ScPtP (F-43m) | MACE-MPA-0 (machine-learned potential) | E_f -1.03 eV per atom
B4PN3 (Imm2) | GFN1-xTB (tight binding) | harmonic average of the effective mass of holes over crystal directions 1.194 m_e | maximum zone-centre phonon frequency ω_max of the modelled cell 1217 cm-1
alpha-RbN₃ | AFQMC | cohesive energy 3.928 eV per atom
YAP (YAlO₃) | mBEEF | volume per atom 10.2 A^3/atom; vs observed: YAlO3 (P63/mmc): volume = 12.34 Å³/atom (diffraction)